Simulation summary

| crystal | symmetry | case | lab value | method | calculated energy band gap [eV] |
|---|---|---|---|---|---|
| orthorhombic PtPdSi2(100) | Pmn21 | slab thickness = 7.1 Å | - | revPBE | 0.00 |
| trigonal lithium hexafluorohafnate | P-31m | - | - | GGA-PBEsol | 7.42 |
| orthorhombic germanium monosulfide | Pnma | 2D sheet, N = 3 layers | GeS (Pnma): band gap 1.6 eV (nanostructure, 60 layers, absorption edge) | GLLB-SC | 2.40 |
| tetragonal ordered Sn0.5Ge0.5O2(001) | P-421m | slab thickness = 12.2 Å | - | HSE06 | 1.70 |
| A-type lanthana(0001) | - | slab thickness = 6.2 Å | bulk La2O3 (P-3m1): band gap 5.4 eV | r²SCAN | 4.40 |
| triclinic SnSi2GeO8 | P1 | - | - | HSE06@PBE | 5.14 |
| rhombohedral ordered GeSe0.25S0.75 | R3m | - | - | GW (G0W0@PBE) | 0.58 |
| orthorhombic Pb4SnSeTe4(100) | Imm2 | slab thickness = 9.1 Å | - | HSE06 | 1.16 |
| orthorhombic Ti3MoN2(100) | Imm2 | slab thickness = 6.2 Å | - | LDA | 0.00 |
| InPb | C2/m | (010) surface, 3.4 Å film | bulk InPb (phase not stated): band gap 0 eV (a metal, no gap) | GGA-PBEsol | 0.00 |
| orthorhombic lead selenide | Cmcm | 2D sheet, N = 2 layers | bulk PbSe (phase not stated): band gap 0.27 eV (bulk) | HSEsol | 1.54 |
| MgCaCl4 | P2/m | sheet, 2 layers | - | HSE06@PBE | 6.85 |